Simulation summary

We ran GGA-PBE on CdZrO3 (cadmium zirconate) [#161] and found that its volume per atom is 13.3 Å³ per atom.
When CuInO2 (copper indium oxide) [#99] (at 16 GPa) is calculated with PET-OMat-S (machine-learned potential), the volume per atom is 11.0 Å³ per atom. Experimentally, CuInO2 (R-3m) at ambient pressure has a volume of 13.60 Å³/atom (diffraction).
When MoS7SeW3 [#156] (-0.5% uniaxial strain along [1-100]) is calculated with PBE+D3(BJ), the volume per atom is 17.6 Å³ per atom.
When GaInSr [#62] is calculated with MACE-MPA-0 (machine-learned potential), the volume per atom is 27.1 Å³ per atom.
When Ag2IPPb [#156] is calculated with rev-vdW-DF2, the volume per atom is 26.6 Å³ per atom.
When fluorite-type silicon dioxide is calculated with PET-MAD-S 1.6 (machine-learned potential), the volume per atom is 7.8 Å³ per atom. Experimentally, SiO2 (P3221) has a volume of 13.03 Å³/atom (diffraction).
We ran SevenNet-l3i5 (machine-learned potential) on AgAsPb [#131] (at 1.5 GPa) and found that its volume per atom is 28.1 Å³ per atom.
We ran revPBE on rock-salt NaBr [Fm-3m] and found that its volume per atom is 29.5 Å³ per atom. When NaBr (Fm-3m) is measured, the volume is 26.64 Å³/atom (diffraction).
When SiSn [P63mc] is calculated with GFN1-xTB (tight binding), the volume per atom is 27.5 Å³ per atom.
When Na2CO3 (soda ash) [#12] (-1% biaxial strain in the (010) plane) is calculated with GGA-PBE, the volume per atom is 11.8 Å³ per atom. Experimentally, unstrained Na2CO3 (C2/m) has a volume of 11.56 Å³/atom (295 K, diffraction).
We ran PET-OMat-S (machine-learned potential) on Nb2NiSi8Ti5 [#6] and found that its volume per atom is 14.9 Å³ per atom.
We ran GGA-PBEsol on HfC (hafnium monocarbide) [#187] and found that its volume per atom is 13.0 Å³ per atom.
When LuGa2AlS6 [R3] is calculated with GGA-PBEsol, the volume per atom is 19.1 Å³ per atom.
When GaP3Sb2 [#187] is calculated with MACE-MPA-0 (machine-learned potential), the volume per atom is 25.8 Å³ per atom.
When GaInN2 [#156] is calculated with GGA-PBE, the volume per atom is 13.9 Å³ per atom.
We ran GGA-PBEsol on ZrTi3O8 [P2] (at 10 GPa) and found that its volume per atom is 10.1 Å³ per atom.
We ran MACE-MPA-0 (machine-learned potential) on N4NbTi2V [#160] (-1.5% biaxial strain in the (10-10) plane) and found that its volume per atom is 9.5 Å³ per atom.
We ran DFT-LDA on K2PdC2 [P-3m1] (+2.4% uniaxial strain along [0001]) and found that its volume per atom is 22.5 Å³ per atom.
We ran SevenNet-0 (machine-learned potential) on F2FeO2Sb [#15] (+1% biaxial strain in the (100) plane) and found that its volume per atom is 14.0 Å³ per atom. Experiment gives unstrained F2FeO2Sb (C2/c) a volume of 13.15 Å³/atom (293 K, diffraction).
When K3Sb [P63/mmc] is calculated with rSCAN, the volume per atom is 43.3 Å³ per atom. As measured, it has a volume of 42.02 Å³/atom (diffraction).
When CN2V2W [#38] (+1.5% biaxial strain in the (001) plane) is calculated with GGA-PBEsol, the volume per atom is 9.3 Å³ per atom.
We ran GGA-PBEsol on Li2NbO6Ta [#146] (at 3 GPa) and found that its volume per atom is 10.7 Å³ per atom.
We ran MACE-MPA-0 (machine-learned potential) on AgCu2Pd3Sn2 [#6] (+0.8% biaxial strain in the (001) plane) and found that its volume per atom is 16.4 Å³ per atom.
When Ruddlesden-Popper distrontium titanate is calculated with PET-OMat-S (machine-learned potential), the volume per atom is 13.9 Å³ per atom. As measured, it has a volume of 13.58 Å³/atom (diffraction).